Compound	Symmetry	Theory	Remark	Highest optical phonon frequency at Γ [cm^-1]	measured
monoclinic potassium ytterbium double tungstate	-	BLYP	without LO-TO splitting	887	-
rock-salt lanthanum monosulphide	Fm3̄m	SCAN	without LO-TO splitting	257	-
rhombohedral chromic bromide	-	DFT-LDA	without LO-TO splitting	305	highest zone-centre phonon 278 cm⁻¹ (rhombohedral BiI3 type, single crystal, Raman spectroscopy)
rhombohedral tetracesium lead hexabromide	-	BEEF-vdW	without LO-TO splitting	113	Cs4PbBr6 (R-3c): highest zone-centre phonon 126 cm⁻¹ (film, Raman spectroscopy)
LiF	Fm-3m	PBE+D3	without LO-TO splitting	309	highest zone-centre phonon 305.2 cm⁻¹
Ag₂WO₄ (disilver tungstate)	Pnn2	PBE0	without LO-TO splitting	925	Ag2WO4 (Fd-3m): highest zone-centre phonon 912 cm⁻¹ (powder, micro-Raman)
rock-salt sodium bromide	-	revPBE+D3	without LO-TO splitting	151	NaBr (Fm-3m): highest zone-centre phonon 135 cm⁻¹ (film, far-infrared transmission)
K4Nb6O17	Pna21	PET-MAD, harmonic, on a structure that the potential relaxed and DFT didn't	without LO-TO splitting	907	-